How well do first-principles methods describe high-pressure orthorhombic FeP4?

Volume
- calculated, MACE-MPA-0 (machine-learned potential): 13.9 Å³/atom
- calculated, DFT-LDA: 13.61 Å³/atom
- calculated, BLYP: 15.41 Å³/atom
- calculated, DFT (PBE): 14.21 Å³/atom
- calculated, r2SCAN meta-GGA: 14.08 Å³/atom
- calculated, LDA+U: 13.55 Å³/atom
- calculated, HSE06 hybrid DFT: 13.93 Å³/atom
- calculated, SevenNet-0 (machine-learned potential): 14.21 Å³/atom
- calculated, LAK: 14.56 Å³/atom
- calculated, PET-OMat-S (machine-learned potential): 14.15 Å³/atom
- calculated, OFR2: 14.02 Å³/atom
- calculated, r2SCAN+rVV10: 13.97 Å³/atom
- calculated, DFT (PBEsol): 13.73 Å³/atom
- measured: 14.13 Å³/atom (diffraction)

Density
- calculated, r2SCAN+rVV10: 4.27 g/cm³
- calculated, DFT (PBE): 4.2 g/cm³
- calculated, HSE06 hybrid DFT: 4.286 g/cm³
- calculated, r2SCAN meta-GGA: 4.24 g/cm³
- measured: 4.22 g/cm³ (orthorhombic high-pressure (p), 298 K, X-ray density)